Simulation summary

Within r2SCAN+rVV10, Li2Mg4Hf9N14 [P-3m1] is found to have a volume of 11.0 Å³ per atom. Within r2SCAN, CaBi [P63/mmc] is found to have a volume of 34.8 Å³ per atom. Tb4CdO4Cl6 [P-3m1] was studied in vdW-DF-cx, where its volume equals 20.7 Å³ per atom. Within r2SCAN+rVV10, AgI4LaO12 [Cc] is found to have a volume of 15.9 Å³ per atom. chalcopyrite lithium indium telluride was studied in r2SCAN+rVV10, where its volume equals 32.7 Å³ per atom. AlBr3Cl4Te [R3m] was studied in r2SCAN+D4, where its volume equals 35.0 Å³ per atom. IrPb3Sr [I4mm] was studied in r2SCAN, where its volume equals 28.6 Å³ per atom. Sc3AlN [Pm-3m] was studied in PBEsol, where its volume equals 16.7 Å³ per atom. As2Na7Pd3 [P-3m1] was studied in r2SCAN, where its volume equals 26.2 Å³ per atom. Ca3(PO4)2 [R-3] was studied in r2SCAN, where its volume equals 11.4 Å³ per atom. In the lab, Ca3(PO4)2 (R-3m) shows a volume of 11.42 Å³/atom (diffraction). F6SnTi [R-3] was studied in r2SCAN+rVV10, where its volume equals 14.7 Å³ per atom. YNb7Zn2 [P4/mmm] was studied in r2SCAN, where its volume equals 18.4 Å³ per atom. Within r2SCAN, LiPd2Sb [Fm-3m] is found to have a volume of 15.8 Å³ per atom. CuPt-ordered Ga2AsP [R3m] was studied in r2SCAN, where its volume equals 21.5 Å³ per atom. zinc polonide [P6_3mc] was studied in r2SCAN+rVV10, where its volume equals 31.1 Å³ per atom. Experiment gives ZnPo (F-43m) a volume of 31.39 Å³/atom (diffraction). Within r2SCAN, CuPSSi [R3m] is found to have a volume of 17.7 Å³ per atom.